At the SOGGA level, SrPdP6 in C2/m shows a cell volume per atom of 20.0 A^3/atom.
According to PET-MAD-S 1.6+D3(BJ) (machine-learned potential), ordered In0.2Ga0.8P0.8Sb0.2 in Imm2 (under biaxial strain of +1% in the (001) plane) has a cell volume per atom of 22.5 A^3/atom.
According to GGA-PBEsol, HfCo6Ge6 in P6/mmm (under biaxial strain of -1.6% in the (10-10) plane) has a cell volume per atom of 12.4 A^3/atom.
According to MACE-MPA-0 (machine-learned potential), CoNiMn2 in P-6m2 has a cell volume per atom of 10.7 A^3/atom.
At the r2SCAN meta-GGA level, PuSi in Pm-3m shows a cell volume per atom of 20.8 A^3/atom. In the lab, PuSi (Pnma) shows a volume of 21.85 Å³/atom (diffraction).
At the DFT-LDA level, SrRh2Se6 in P-31m shows a cell volume per atom of 22.3 A^3/atom.
At the HSE06 hybrid DFT level, monoclinic Ba2BiTaO6 (under biaxial strain of +3% in the (010) plane) shows a cell volume per atom of 16.2 A^3/atom.
At the GGA-PBEsol level, FeTi2Si2 in P4/mbm shows a cell volume per atom of 13.5 A^3/atom.
According to GGA-PBEsol, Cu2In3Bi in Fmm2 has a cell volume per atom of 20.3 A^3/atom.
At the r2SCAN meta-GGA level, Sn2Si5C in I-4 (under biaxial strain of +2.4% in the (001) plane) shows a cell volume per atom of 20.4 A^3/atom.
At the r2SCAN meta-GGA level, MgCdZn4O6 in P3 (+1.5% biaxial strain in the (0001) plane) shows a cell volume per atom of 12.7 A^3/atom.
At the SevenNet-l3i5 (machine-learned potential) level, Ce2CuRuSi2 in P-4m2 (under biaxial strain of +1.5% in the (001) plane) shows a cell volume per atom of 19.5 A^3/atom.